Calculated properties

Calculations on Cs$_{3}$NbO$_{6}$ (P2) with DFT-r2SCAN yield a theoretical E$_{gap}$ of 3.44 eV.
With DFT-r2SCAN, we obtain for YPdSi (Pnma) a theoretical E$_{gap}$ of 0.00 eV.
With DFT-r2SCAN, we obtain for zincblende TlSb a theoretical E$_{gap}$ of 0.00 eV.
With HSE06+D3, we obtain for Hg$_{3}$S$_{2}$ (C2) a theoretical E$_{gap}$ of 1.41 eV.
With DFT-PBE, we obtain for W$_{2}$Ta (I4/mmm) a theoretical E$_{gap}$ of 0.00 eV.
Calculations on PbSiO$_{3}$ (I$\bar{4}$) with DFT-r2SCAN yield a theoretical E$_{gap}$ of 3.52 eV.
With r²SCAN+rVV10, we obtain for RbOH (Amm2) a theoretical E$_{gap}$ of 3.99 eV.
Calculations on MgSiF$_{6}$ (R$\bar{3}$) with GW (G0W0@r²SCAN) yield a theoretical E$_{gap}$ of 13.75 eV.
With DFT-PBE, we obtain for BaNi2Si2 (Cmcm) a theoretical E$_{gap}$ of 0.00 eV.
Calculations on NaFeO3 (R-3) with DFT-PBEsol yield a theoretical E$_{gap}$ of 0.72 eV.
With r²SCAN+U, we obtain for Pa$_{2}$FeO$_{6}$ (P4$_{2}$/mnm) a theoretical E$_{gap}$ of 1.98 eV.
With r²SCAN+rVV10, we obtain for NbNaS$_{3}$ (R$\bar{3}$) a theoretical E$_{gap}$ of 1.53 eV.
With DFT-HSE06, we obtain for Sc$_{3}$AsS$_{3}$ (Pc) a theoretical E$_{gap}$ of 0.84 eV.
Calculations on TaKS$_{5}$ (P2$_{1}$) with r²SCAN+rVV10 yield a theoretical E$_{gap}$ of 0.55 eV.
With DFT-HSE06, we obtain for delafossite AlAgO$_{2}$ (R$\bar{3}$m) a theoretical E$_{gap}$ of 2.80 eV. In the lab, it shows an optical gap of 3.6 eV (powder, diffuse reflectance).
Calculations on Ni$_{3}$Hf$_{2}$Si$_{8}$ (Amm2) with DFT-r2SCAN yield a theoretical E$_{gap}$ of 0.00 eV.
Calculations on Cu$_{2}$BaSi$_{2}$ (I4/mmm) with DFT-PBE yield a theoretical E$_{gap}$ of 0.00 eV.
With DFT-PBE, we obtain for RuTiP (P$\bar{6}$2m) a theoretical E$_{gap}$ of 0.00 eV. In experiments on it, the band gap is 0 eV (a metal, no gap).
With r²SCAN+rVV10, we obtain for MgInBr3 (Pnma) a theoretical E$_{gap}$ of 2.06 eV.
With GW (G0W0@r²SCAN), we obtain for Lu$_{2}$H$_{2}$TeSe (P3m1) (start: r²SCAN) a theoretical E$_{gap}$ of 2.60 eV.
With DFT-PBE, we obtain for RuMoGe (F$\bar{4}$3m) a theoretical E$_{gap}$ of 0.00 eV.
Calculations on CoCl$_{2}$ (Pa$\bar{3}$) with DFT-HSE06 yield a theoretical E$_{gap}$ of 3.73 eV. Experimentally, CoCl2 (R-3m) has an optical gap of 3.35 eV (single crystal, charge-transfer absorption edge).
Calculations on PdK$_{2}$Cl$_{4}$ (C2/m) with DFT-HSE06 yield a theoretical E$_{gap}$ of 3.29 eV. As measured, PdK2Cl4 (P4/mmm) has an optical gap of 1.83 eV (single crystal, 8 K, optical absorption).
Calculations on BiSeI (Pnma) with DFT-HSE06 yield a theoretical E$_{gap}$ of 2.18 eV. In experiments on BiSeI (Pnma), the band gap is 1.31 eV (single crystal, optical measurement).